Calculated properties

We ran DFT (r2SCAN) on Ir2O6Y(11-20) in P-31m, No. 162 (slab thickness = 10.4 Å) (remark: not the ground state) and found that its electron affinity is 5.4 eV.
When a (110)-oriented slab of AlNbRh2 (around 8 angstroms thick, outermost aluminum swapped out for cadmium) is calculated with HISS (remark: doubtful), the electronic DOS in a window of about ±0.2 eV centered on the Fermi energy is 0.486 states/eV per atom.
We ran DFT (PBEsol) on GaTi6Zn in Pm-3, No. 200 and found that its electronic DOS in a window of about ±0.4 eV centered on the Fermi energy is 1.131 states/eV per atom.
We ran r2SCAN+SOC on CaCuGe2Pt(100) in I-4m2, No. 119 (slab thickness = 8.4 Å) and found that its work function is 4.0 eV.
When Ag6La5Sr(010) in Cmmm, No. 65 (slab thickness = 8.0 Å) is calculated with hybrid DFT (HSE06), the work function is 2.9 eV.
When Fe3Sn in P63/mmc, No. 194 is calculated with hybrid DFT (HSE06), the electronic DOS in a window of about ±0.2 eV centered on the Fermi energy is 0.295 states/eV per atom, the spin polarisation near the Fermi level is -18.73 % and the largest single-site spin moment (m_max) is 2.936 Bohr magnetons. As measured, it has an ordered moment of 2.27 μB (single crystal, for Fe, 2 K, SQUID saturation magnetisation per Fe).
When In2Ir(110) in Fm-3m, No. 225 (slab thickness = 8.9 Å) is calculated with DFT (r2SCAN) (remark: doubtful), the electronic DOS in a window of about ±0.2 eV centered on the Fermi energy is 0.445 states/eV per atom.
When selenium substituting for chlorine (SeCl) (6-fold site) in Cl2Rb in I4/mmm, No. 139 (on 1 of 20 sublattice sites) is calculated with DD-r2SCANH, the cell spin magnetic moment is 1 Bohr magnetons and the largest single-site spin moment (m_max) is 0.549 Bohr magnetons.
We ran hybrid DFT (HSE06) on zinc substituting for gallium (ZnGa) in ordered Nb2In0.5Ga0.5B in P-6m2, No. 187 (on 1 of 4 sublattice sites) and found that its substitution energy is 0.9 eV.
When a neutral Zn interstitial in Ba2CaCu2ZnO6 in P4/mmm (48-atom cell, from the pure elements) is calculated with DFT (r2SCAN) (remark: doubtful: the cell, or its vacuum, may be too small for this result), the defect formation energy is 0.4 eV.
When Ni substituting for Cu (site 1 of 2) in BeCu2SnSe4 in I-4 (1 in 8) is calculated with DFT (PBEsol), the cell spin magnetic moment is 1.071 Bohr magnetons and the largest single-site spin moment (m_max) is 0.628 Bohr magnetons.
When the (010) surface of RhCoCuAl3 in Amm2 (10.4 Å film) is calculated with MS-B86bl, the work function is 4.7 eV.
When a neutral Ti vacancy in TiTaSi4 in F222 (36-atom cell) is calculated with vdW-DF2, the electronic DOS in a window of about ±0.4 eV centered on the Fermi energy is 0.312 states/eV per atom.
We ran DFT (PBEsol) on a neutral chromium vacancy defect (VCr) (14-fold site) in Cr3N4Nb4W in Amm2, No. 38 (24-atom supercell, elemental reference states) and found that its defect formation energy is 3.2 eV.
We ran DFT (PBEsol) on a neutral gadolinium vacancy defect (VGd) in GdKO3Pd in C2/m, No. 12 (36-site supercell) (remark: doubtful) and found that its largest single-site spin moment (m_max) is 6.845 Bohr magnetons.
When silicon substituting for bismuth (SiBi) in Al2BiLaO6 in Imm2, No. 44 (on 1 of 4 sublattice sites) is calculated with DFT (r2SCAN) (remark: doubtful: the result may have an error that comes from the set-up or the analysis), the largest single-site spin moment (m_max) is 0.194 Bohr magnetons.
We ran hybrid DFT (HSE06) on a (110) film of Y8RuCu2 (about 10 Å thick (on the ordered crystal's own axes), with Lu for the outermost Y) and found that its electronic DOS in a window of about ±0.2 eV centered on the Fermi energy is 0.607 states/eV per atom, its spin polarisation near the Fermi level is -6.05 % and its largest single-site spin moment (m_max) is 0.230 Bohr magnetons.
We ran DFT (PBEsol) on chromium substituting for germanium (CrGe) in Co2GeMn in Fm-3m, No. 225 (on 1 of 8 sublattice sites) and found that its electronic DOS in a window of about ±0.4 eV centered on the Fermi energy is 0.477 states/eV per atom, its spin polarisation near the Fermi level is 67.92 %, its cell spin magnetic moment is 42 Bohr magnetons and its largest single-site spin moment (m_max) is 3.060 Bohr magnetons.
When Co3GeNiSi(100) in Pmn21, No. 31 (slab thickness = 5.5 Å) is calculated with DFT (r2SCAN) (remark: doubtful), the work function is 4.7 eV.
When a neutral iodine vacancy defect (VI) (site 3 of 4) in BiI in P-1, No. 2 (in the bismuth-rich limit, using a cell of 32 atoms) is calculated with r2SCAN+D3(BJ), the defect formation energy is 1.3 eV.
We ran hybrid DFT (HSE06) on O4SiTi(001) in P-421m, No. 113 (slab thickness = 17.1 Å) and found that its calculated VBM–CBM gap is 3.3 eV.
We ran DFT (PBEsol) on the (11-20) surface of HfTaB4 in P6/mmm (9.3 Å film) and found that its electronic DOS in a window of about ±0.2 eV centered on the Fermi energy is 0.167 states/eV per atom.
We ran DFT-LDA on CsAgPbF6 in P312 (remark: doubtful) and found that its orientationally averaged electronic relative permittivity ε_r,∞ is 2.336 and its mean long-wavelength refractive index is 1.528.
We ran DFT (PBEsol) on PdPt2Zn3Zr3(10-10) in P-62m, No. 189 (slab thickness = 18.6 Å) and found that its surface formation energy is 2.2 J m-2.